Simulation summary

Formula	Symmetry	System	Method	Remark	Result	measured
W-Rh-Pt-Pd compound WRhPtPd	P4mm	-	DFT (r2SCAN)	-	formation energy per atom -0.20 eV per atom	-
Ta3NbC5 (tantalum niobium carbide)	Cm	-	OFR2	-	DOS near E_F (about ±0.2 eV) 0.377 states/eV per atom	-
Mo-Fe compound MoFe3	Pm-3m	-	DFT (r2SCAN)	doubtful	atomic volume 12.1 Å³ per atom	-
Ta3Nb4Co6	R-3m	-0.75% biaxial strain in the (0001) plane	MACE-MPA-0 (machine-learned potential)	-	atomic volume 14.3 Å³ per atom	-
β-YPS	-	-	MACE-MPA-0 (machine-learned potential)	-	Voigt–Reuss–Hill shear modulus 57.62 GPa; Hill Young's modulus E_H 151.0 GPa; Voigt-Reuss-Hill Poisson ratio ν_VRH 0.310; longitudinal sound velocity v_l (polycrystalline) 7.348 km/s; speed of sound (shear waves, polycrystal) 3.853 km/s; elastic-constant Debye temperature T_D 539.4 K	shear modulus = 65 GPa, Young's modulus = 188 GPa (beta (type C), ceramic, 300 K, nanoindentation), Poisson's ratio = 0.32
Ba3SrTi4O10 (barium strontium titanium oxide)	I4/mmm	-	DFT-PBEsol	-	incompressibility 134 GPa	-
TiCo2PdSi4	Pm	-	WC	-	DOS near E_F (about ±0.2 eV) 0.476 states/eV per atom	-
Ti-Pt-Al compound TiPt2Al	P4/mmm	-	MACE-MPA-0 (machine-learned potential)	-	atomic volume 14.9 Å³ per atom	-
Cu-Sn-Bi compound CuSnBi	I4mm	-	BEEF-vdW	-	atomic volume 24.7 Å³ per atom	-
SnGe (tin germanide)	P63mc	-	DFT (r2SCAN)	-	DOS near E_F (about ±0.2 eV) 0.019 states/eV per atom	-
PbCsGeO3F	P-6m2	-	r2SCAN-L	-	atomic volume 21.2 Å³ per atom	-
Co3Ir2Si5 (cobalt iridium silicide)	C2/m	-	DFT (LDA)	-	DOS near E_F (about ±0.2 eV) 0.508 states/eV per atom	-
MgSc2HfO (magnesium scandium hafnium oxide)	P4/mmm	-	RPA@r2SCAN	-	formation energy per atom -1.14 eV per atom	-
Al2In3P2Sb3	R3m	-	MACE-MPA-0 (machine-learned potential)	-	formation energy per atom -0.17 eV per atom	-
CH4N2O	P21212	at 1 GPa	TASK	-	hole conductivity effective mass (directional harmonic mean) 3.999 m0	-
La2WO6	Pmn21	-2.25% biaxial strain in the (001) plane	DFT (r2SCAN)	-	ε_s 21.2	-
Co-Pt-Ni compound Co2PtNi	P4/mmm	(001)-plane biaxial strain: -1.6%	PBEsol+DMFT	-	largest persistent d-electron local moment in the paramagnet 1.160 Bohr magnetons; maximum instantaneous local moment of a d shell 1.734 Bohr magnetons; quasiparticle mass renormalization 2.826	-
In2CaF4 (indium calcium fluoride)	I4/mmm	-	r2SCAN+rVV10	-	hole conductivity effective mass (directional harmonic mean) 0.924 m0; median energy of optical transitions 3.016 eV	-
Sc-V-Ga compound ScV2Ga4	I4/mmm	external pressure of 8 GPa	DFT (r2SCAN)	-	lattice constant a 6.343 Å; length of lattice vector c 5.054 Å; calculated density 6.953 g/cm^3; average nearest-neighbor distance ⟨d_NN⟩ 2.548 Å	ScV2Ga4 (I4/mmm) at ambient pressure: a = 6.432, c = 5.216 Å (experimental value quoted from Grin et al.)
Sn2CdO3 (tin cadmium oxide)	P21/m	-	B3PW91	doubtful	calculated direct band gap 1.151 eV	-
Ni-In-Sn compound Ni3InSn2	P6/mmm	-	MACE-MPA-0 (machine-learned potential)	-	C44 50.75 GPa; Voigt-Reuss-Hill Poisson ratio ν_VRH 0.277; longitudinal sound velocity v_l (polycrystalline) 4.559 km/s; speed of sound (shear waves, polycrystal) 2.531 km/s; elastic-constant Debye temperature T_D 323.6 K	-
C4H3IN2	Pnma	-	PET-MAD-S 1.6+D3(BJ) (machine-learned potential)	-	Voigt–Reuss–Hill shear modulus 5.99 GPa; Hill Young's modulus E_H 15.32 GPa; Voigt-Reuss-Hill Poisson ratio ν_VRH 0.279	-
Ti2Sn2S7Se	P3m1	-	PET-OMAD-S+D3(BJ) (machine-learned potential)	-	atomic volume 19.5 Å³ per atom	-
TaMoN2	P-6m2	-	hybrid DFT (HSE06)	-	DOS near E_F (about ±0.2 eV) 0.383 states/eV per atom; Fermi velocity averaged over the Fermi surface 5.354 10⁵ m/s	-